DFT results

PBE+U predicts that V2Co3O8 in R-3m has an atomic volume of 11.4 Å³ per atom. When V2Co3O8 (Cmce) is measured, the volume is 11.07 Å³/atom (diffraction).
r²SCAN predicts that MnTaB2 in Pmc21 has an atomic volume of 10.1 Å³ per atom.
r²SCAN gives Fe4Na3O8 in P-4 a crystallographic density Dx of 3.45 g/cm^3, an energy relative to the most stable decomposition products of 55 meV atom⁻¹ and an atomization energy per atom of 4.65 eV per atom.
r²SCAN+U+rVV10 gives TiMnI5 in C2/m (remark: the magnetic order is undecided) a magnetization M of 0.86 μB/atom.
r²SCAN predicts that Rb5TlO4 in P-1 (remark: the crystal is unstable) has an energy cost of O2 loss of 4.36 eV per molecule.
r²SCAN gives Hf4B2O in R-3m a theoretical electronic band gap of 0.00 eV.
PBE gives Pd4Ge in I4/m an incompressibility of 153 GPa.
r²SCAN gives Ga6FeScCa in F-43m a formation energy from the elements of -0.39 eV per atom.
r²SCAN gives CoMnRb2H6 in I4/mmm a largest local moment of 3.64 Bohr magnetons, a magnetization of 0.00 T, an abs((N_↑ − N_↓)/(N_↑ + N_↓)) at EF of 0.0 % and an energetic preference for ferromagnetism over the lowest-lying alternative ordering of -9 meV per magnetic atom.
r²SCAN gives Al6AuNiY2 in P4mm an incompressibility of 99 GPa.
r²SCAN predicts that PdAs3 in Im-3 has a magnetization M of 0.00 μB/atom.
r²SCAN gives LuCa2F7 in Aem2 a magnetization M of 0.00 μB/atom.